Experiment gives Y2Cs3I9 (P63/mmc) a volume of 46.51 Å³/atom (diffraction). At the r2SCAN level, trigonal Y<sub>2</sub>Cs<sub>3</sub>I<sub>9</sub> in P-3m1 shows a volume of 48 Å³ per atom.

At the r2SCAN level, Cs2CaZrTe4 in P2/m shows a volume of 39 Å³ per atom.

According to r²SCAN+U, rhombohedral NiGeB<sub>2</sub>O<sub>6</sub> in R-3 has a volume of 9 Å³ per atom.

At the HSE06 level, Cs12Ag5Bi6CuBr36 in C2/m shows a volume of 37 Å³ per atom.